Computed values

When Ag$_2$HgSiS$_2$Te$_2$ [Aem2] is calculated with PET-OMat-S (machine-learned potential), the bulk modulus is 32 GPa.
We ran PBEsol on CoNi$_{12}$Cu$_3$ [P4/mmm] and found that its bulk modulus is 218 GPa.
When TiPd$_7$ [Fm$\bar{3}$m] (under 3 GPa pressure) is calculated with optPBE-vdW, the bulk modulus is 184 GPa.
We ran PET-OMat-S (machine-learned potential) on Au$_3$Cu$_3$P$_2$S$_8$ [P1] and found that its bulk modulus is 34 GPa.
When ScNi [Pm-3m] is calculated with PET-OMAD-S (machine-learned potential), the bulk modulus is 111 GPa.
We ran SevenNet-0 (machine-learned potential) on Sc6In2ON [P4/mmm] and found that its bulk modulus is 91 GPa.
When Cu$_3$Se$_2$ [R32] (at the lattice parameters of Pd$_3$Se$_2$) is calculated with PBEsol, the bulk modulus is 37 GPa.
When WRu$_8$ [I4/mmm] is calculated with PET-OMat-S (machine-learned potential), the bulk modulus is 288 GPa.
We ran PET-OMat-S (machine-learned potential) on Mo$_5$Al$_2$C$_3$ [R$\bar{3}$m] and found that its bulk modulus is 197 GPa.
When Sm$_2$Au$_2$In [Cmmm] is calculated with MACE-MPA-0 (machine-learned potential), the bulk modulus is 64 GPa.
We ran r²SCAN on BiCsSe2 [R-3m] (on the lattice of SmCsSe2) and found that its bulk modulus is 33 GPa.
When Ti3Mo13 [Amm2] is calculated with MACE-MPA-0 (machine-learned potential), the bulk modulus is 268 GPa.
We ran LDA on face-centered cubic iridium and found that its bulk modulus is 413 GPa. Experiment gives it a bulk modulus of 339 GPa (fcc, high-pressure powder XRD).
We ran PBEsol on Li7Ga [P-1] and found that its bulk modulus is 20 GPa.
We ran SevenNet-0 (machine-learned potential) on Mo$_4$AuGeC$_2$ [P$\bar{6}$m2] and found that its bulk modulus is 159 GPa.
We ran PET-MAD-S 1.6 (machine-learned potential) on Ag$_2$CdSiSTe$_3$ [P1] (50% unlike-species pairs, P1 ordering) and found that its bulk modulus is 43 GPa.
We ran r²SCAN on Mg$_5$TaO$_6$ [C2/m] (remark: doubtful: a missing or small moment may come from starting with too little spin, or none) and found that its bulk modulus is 160 GPa.
We ran EAM (force field) on MoPt$_5$ [P$\bar{6}$2m] and found that its bulk modulus is 241 GPa.
We ran PET-OMat-S (machine-learned potential) on ordered Ge$_{0.5}$Si$_{3.5}$C [Imm2] and found that its bulk modulus is 108 GPa.
When TaAg$_2$Al$_5$ [I4/mmm] is calculated with PBEsol, the bulk modulus is 108 GPa.
When RbPdF6 [R-3m] is calculated with SevenNet-l3i5 (machine-learned potential), the bulk modulus is 16 GPa.
We ran PBEsol on PtTe2 [Pa-3] and found that its bulk modulus is 107 GPa.
When LuNbCo$_4$ [F$\bar{4}$3m] is calculated with MACE-MPA-0 (machine-learned potential), the bulk modulus is 137 GPa.
When MgPb$_2$SSe$_2$ [Cmc2$_1$] is calculated with PET-OMat-S (machine-learned potential), the bulk modulus is 25 GPa.